a CaCl₂(111) slab in No. 225 (t_film = 3.8 Å) was studied in PW91, where its ionization energy equals 7.4 eV. Within rVV10, a free-standing 2D crystal of MgSn₂GeO₄ in No. 6 (2-layer stack) (remark: doubtful) is found to have an ionization energy of 4.4 eV. Within r²SCAN, a free-standing 2D crystal of Si₄H (Cl substituted for the outermost H atoms) is found to have an ionization energy of 5.9 eV. Within HSE06@PBE, a sheet of W4S7Te in Cm (2 layers) (remark: doubtful) is found to have an ionization energy of 5.8 eV. Within LDA, an ordered Ga₀.₆Al₀.₄As₀.₄Sb₀.₆(010) slab in No. 8 (t_film = 8.4 Å) is found to have an ionization energy of 5.0 eV. The (001) surface of KI in Fm-3m (18.0 Å film) was studied in PBEsol, where its ionization energy equals 5.8 eV. Measurements on KI (Fm-3m) find an ionisation energy of 7.3 eV (photoemission threshold). Within PBEsol+D3(BJ), a free-standing 2D crystal of 2H-SnS₂ in No. 164 (1-layer slab) is found to have an ionization energy of 6.7 eV. In experiments on SnS2 (P-3m1), the ionisation energy is 6.44 eV (single crystal, 300 K, slight surface contamination, possible band bending, XPS). A sheet of GeBi2Se2Te2 in R3m (1 layer) was studied in LDA (remark: doubtful), where its ionization energy equals 4.7 eV. Within r²SCAN+D3(BJ), a sheet of GaS in P-6m2 (3 layers) is found to have an ionization energy of 6.1 eV. In the lab, GaS (P63/mmc) shows an ionisation energy of 6.5 eV (ultraviolet photoemission in ultrahigh vacuum). an AgReO₄(001) slab in No. 88 (t_film = 11.3 Å) was studied in PBEsol, where its ionization energy equals 7.1 eV. Within HSE06@PBE, a RbLuOS(112̄0) slab in No. 160 (t_film = 7.4 Å) is found to have an ionization energy of 5.0 eV. Within PBEsol, a thin film exposing the (112̄0) face of ScYN₂ (roughly 8 angstroms thick) is found to have an ionization energy of 3.0 eV. Within PBE, an ordered Cd₀.₅Zn₀.₅Te(110) slab in No. 122 (t_film = 8.9 Å) is found to have an ionization energy of 5.3 eV. Within HSE06, the (100) surface of Al5As4Sb in I-4m2 (6.1 Å film) is found to have an ionization energy of 5.3 eV. Within HSE06@PBE, an ordered Hf₀.₅Zr₀.₅S₂(010) slab in No. 14 (t_film = 9.4 Å) is found to have an ionization energy of 6.9 eV. an ordered Cd₀.₅Zn₀.₅S₀.₅Se₀.₅(112̄0) slab in No. 156 (t_film = 4.1 Å) was studied in PBE0@PBE, where its ionization energy equals 7.2 eV. a CuPt-ordered Al₀.₅Ga₀.₅As(112̄0) slab (t_film = 6.0 Å) was studied in r²SCAN, where its ionization energy equals 5.4 eV. Within r²SCAN, the (11-20) surface of Ga3PAsSb in P3m1 (4.0 Å film) is found to have an ionization energy of 5.4 eV. Within HSE06, a sheet of Ge2SiH (with Br for the outermost H) is found to have an ionization energy of 5.8 eV. A sheet of Janus SnSSe in P3m1 (5 layers) was studied in LDA (remark: doubtful), where its ionization energy equals 5.6 eV. a CuPt-ordered GaAs₀.₅Sb₀.₅(112̄0) slab (t_film = 6.4 Å) was studied in r²SCAN, where its ionization energy equals 5.0 eV. an ordered Sc₀.₅Al₀.₅N(010) slab in No. 33 (t_film = 10.3 Å) was studied in HSE06, where its ionization energy equals 5.3 eV. Within r²SCAN+D4, a MgSb₂O₆(100) slab in No. 136 (t_film = 4.7 Å) is found to have an ionization energy of 8.4 eV. Within PBEsol, an ordered In₀.₅Ga₀.₅P(112̄0) slab in No. 156 (t_film = 4.0 Å) is found to have an ionization energy of 5.7 eV. Within LDA, a BaBiO₂Cl(100) slab in No. 63 (t_film = 8.7 Å) is found to have an ionization energy of 4.9 eV. The (010) surface of Ca2Si2As3Br3 in Cm (8.2 Å film) was studied in LDA, where its ionization energy equals 5.5 eV. Zr substituting for Hf in a sheet of HfNCl (1 in 8) was studied in LDA, where its ionization energy equals 7.0 eV. A thin film exposing the (100) face of ZrO₂ (thickness of about 10 Å, with substitution of the outermost O by S) was studied in PBE, where its ionization energy equals 6.6 eV. Within PBE0, an InScAl₂O₆(010) slab in No. 14 (t_film = 5.1 Å) is found to have an ionization energy of 7.6 eV. Within PBEsol, an α-quartz GeO₂(0001) slab in No. 154 (t_film = 9.5 Å) is found to have an ionization energy of 8.2 eV. Within PBEsol, a TlInS₂-II(112̄0) slab (t_film = 7.7 Å) is found to have an ionization energy of 5.5 eV. Within revPBE+D3, a sheet of Sb4Se5S in Pmn21 (2 layers) is found to have an ionization energy of 5.2 eV.